We ran DFT-r2SCAN on Sc substituting for Ta in MgTa2O6 (space group P42/mnm) (1 in 8) and found that its unit cell dimension a is 4.740 Å, its cell length c is 9.251 Å, its average distance from the dopant site to its 6 nearest neighbors is 2.086 Å and its relative change in mean atomic volume is 1.319 %.

We ran DFT-r2SCAN on Pb substituting for Pd in PdSe$_{2}$ (space group Pa$\bar{3}$) (site fraction 1/8) and found that its unit cell dimension a is 6.357 Å, its average distance from the dopant site to its 6 nearest neighbors is 2.979 Å and its relative change in mean atomic volume is 5.906 %.

We ran DFT-PBEsol on USbAs (space group P4/nmm) and found that its unit cell dimension a is 4.090 Å, its cell length c is 8.260 Å, its density ρ is 10.45 g/cm³, its mean distance to the closest neighbouring atom is 2.952 Å and its average bond length from As to its 12 closest atoms is 3.155 Å. Experimentally, USbAs (P4/nmm) has a = 4.152, c = 8.463 Å (Cu2Sb type, X-ray diffraction) and a density of 9.9 g/cm³ (Cu2Sb type, X-ray density, X-ray diffraction).

We ran r²SCAN+D3(BJ) on stibnite (Sb$_{2}$S$_{3}$) and found that its unit cell dimension a is 11.46 Å, its b-axis length is 3.835 Å and its cell length c is 11.20 Å. When Sb2S3 (Pnma) is measured, a = 11.32, b = 3.833, c = 11.233 Å (diffraction, on the paper's own axes).